With DFT-r2SCAN, we obtain for KSmP2S7 (P21/c) a volume of 24.8 Å³ per atom. When it is measured, the volume is 24.03 Å³/atom (diffraction).
With r2SCAN+rVV10, we obtain for Bi₂Cu₂InO₄S₂ (I4/mmm, tetragonal) a volume of 15.3 Å³ per atom.
With r2SCAN+rVV10, we obtain for Mg₂CdCl₆ (C2/m, monoclinic) a volume of 23.1 Å³ per atom.
Calculations on Tl₃CoBr₆ (Cmc2₁, orthorhombic) with r2SCAN+U+rVV10 yield a volume of 33.7 Å³ per atom.
With DFT-r2SCAN, we obtain for CaPt₂Au₁₀ (Fmmm, orthorhombic) a volume of 18.8 Å³ per atom.
With DFT-r2SCAN, we obtain for Co₂ZrSn (P6₃/mmc, hexagonal) a volume of 16.2 Å³ per atom. Experimentally, Co2ZrSn (Fm-3m) has a volume of 15.13 Å³/atom (diffraction).
With r2SCAN+rVV10, we obtain for CoPt₃O₈ (R-3m, rhombohedral) a volume of 11.3 Å³ per atom.
Calculations on Ti3Ir (Fm-3m) with DFT-r2SCAN yield a volume of 15.6 Å³ per atom. In experiments on Ti3Ir (Pm-3n), the volume is 15.64 Å³/atom (diffraction).
With DFT-r2SCAN, we obtain for LaRuRhGa₂ (I-4m2, tetragonal) a volume of 18.8 Å³ per atom.
Calculations on Ba4BiI3 (P2/c) with r2SCAN+rVV10 yield a volume of 43.2 Å³ per atom.
With DFT-r2SCAN, we obtain for Li₂InNpO₆ (R3, rhombohedral) a volume of 11.6 Å³ per atom.
Calculations on Nb2Rh3Ir3 (Pmmm) with DFT-r2SCAN yield a volume of 14.6 Å³ per atom.